Calculated properties

Crystal; Space group; Case; Functional; Remark; Result; measured
ordered Mg0.5Cd0.5S; R-3m; biaxially strained by +1.5% in the (0001) plane, cell otherwise fixed; LDA; -; "orientationally averaged effective hole mass (harmonic average) 0.664 m_0; E(ε) − E(0) 5.027 meV atom⁻¹; average in-plane stress (σ_xx + σ_yy)/2 (tensile > 0) 2.823 GPa"; -
LaTe; P63mc; -; LDA; doubtful: it relaxed to a cell whose proportions differ from the given one's by over 8%; enthalpy of formation -0.92 eV per atom; LaTe (Fm-3m): formation enthalpy = -279.2 kJ/mol, or -1.447 eV/atom (298 K, Knudsen effusion mass spectrometry)
NaH; Fm-3m; -; HSE06@PBE; -; computed E_g 4.86 eV; -
SnZrMg4O8; F-43m; -; GGA-PBEsol; -; "lowest ω_opt(Γ) (< 0 if imaginary) 150.1 cm-1; ⟨ε_∞⟩ 3.764; polarization-averaged long-wavelength refractive index 1.940; birefringence (n_e − n_o) 0.000"; -
GeSb2Se4; -; free-standing 2D crystal; rev-vdW-DF2; -; enthalpy of formation -0.20 eV per atom; -
InAlPAs; R3m; -; GGA-PBE; -; computed E_g 0.60 eV; -
SnO; -; sheet, -1% biaxial strain in its plane; GGA-PBEsol; without LO-TO splitting; highest-frequency Γ mode without LO–TO splitting 536 cm-1; -
Al2RhCo; Imm2; -; GGA-PBE; -; mean atomic volume 12.6 Å^3/atom; -
AlScO3; I4/mcm; -; LDA; -; mean atomic volume 9.1 Å^3/atom; AlScO3 (Pnma): volume = 9.30 Å³/atom (283 K, diffraction)
ZrS2; -; sheet; GGA-PBE; -; ionization potential 6.46 eV; -
ordered Si0.5Sn0.5; Pm-3m; -; LDA; -; "DOS within ~0.2 eV of E_F 0.552 states/eV per atom; ⟨v_F⟩ 13.65 10⁵ m/s"; -
GaTe; -; free-standing 2D crystal; GGA-PBEsol; -; computed E_g 1.52 eV; -
B4N3P; R-3m; [1-100], [11-20] shear strain component = +3%; LDA; -; computed E_g 2.25 eV; -
Ba2BiTaO6; I4/m; -; HSE06@PBE; -; computed E_g (direct) 3.944 eV; Ba2BiTaO6 (R-3): band gap = 3.2 eV (film, 40 nm, optical absorption)
zinc-blende AlP; -; biaxially strained by +1.6% in the (001) plane, cell otherwise fixed; GFN1-xTB (tight binding); without LO-TO splitting; highest-frequency Γ mode without LO–TO splitting 349 cm-1; unstrained AlP (F-43m): zone-centre TO phonon = 54.6 meV, or 440 cm⁻¹ (300 K)
GeSi4C5; I-4m2; -; GGA-PBEsol; -; bulk modulus K 215 GPa; -
ordered HgS0.5Te0.5; R3m; -; BLYP; -; DOS within ~0.2 eV of E_F 0.082 states/eV per atom; -
Ni3PtGeSi3; Pm; -; GGA-PBE; -; enthalpy of formation -0.46 eV per atom; -
NiFe7B4; Cmm2; -; PET-OMat-S (machine-learned potential); without LO-TO splitting; highest-frequency Γ mode without LO–TO splitting 546 cm-1; -
ordered HgS0.25Te0.75; Pmm2; -; PBE0; -; computed E_g (direct) 0.663 eV; -
W3Ti5; Im-3m; -; PET-OMat-S (machine-learned potential); -; bulk modulus K 156 GPa; -
ordered Ga0.5Al1.5O3; R-3; R-3-ordered, unlike-pair fraction 50%; GGA-PBE; -; energy relative to the R3 ordering 3.396 meV atom⁻¹; -
NiSi3P4; I-42m; -0.75% biaxial strain in the (110) plane; SevenNet-l3i5+D3(BJ) (machine-learned potential); -; mean atomic volume 17.0 Å^3/atom; unstrained NiSi3P4 (I-42m): volume = 17.22 Å³/atom (diffraction)
GaIn2Sb3; P3m1; -; LDA; -; mean atomic volume 31.8 Å^3/atom; -